Simulation summary

Q: What does GFN1-xTB (tight binding) give for ordered Sn₀.₄Si₀.₆ (space group Cm) (ε_biax = +2% in the (001) plane) (remark: without LO-TO splitting)?
A: The highest-frequency Γ mode without LO–TO splitting is 477 cm-1.

Task: estimate the GGA-PBE result for La3ScO6 (space group Cm).
Answer: formation energy from the elements -3.42 eV per atom

Task: estimate the RPBE result for ordered Ta₀.₅Nb₀.₅N (space group Imm2).
Answer: cell volume per atom 11.1 A^3/atom

Task: estimate the GGA-PBEsol result for ScGa₂N₃ (space group P3m1).
Answer: cell volume per atom 12.5 A^3/atom

Q: What does GGA-PBEsol give for CaBSnN (space group P4/nmm)?
A: The unit-cell edge length a is 4.019 angstrom, the cell length c is 8.501 angstrom, the mass per unit volume is 4.441 g/cm^3 and the mean nearest-neighbor separation is 1.934 angstrom.

When Co (Fm-3m) is measured, the volume is 11.13 Å³/atom (291 K, diffraction).
Task: estimate the GGA-PBE result for Co (space group Fm-3m).
Answer: cell volume per atom 10.9 A^3/atom

Q: What does LAK give for Fe3Co2Mn (space group P-3m1)?
A: The net magnetic moment μ is 2.46 μ_B/atom.

Task: estimate the r²SCAN result for Pt₅Ni₃Ge₂Si₆ (space group Pm) (+2.4% uniaxial strain parallel to [100]).
Answer: cell volume per atom 14.3 A^3/atom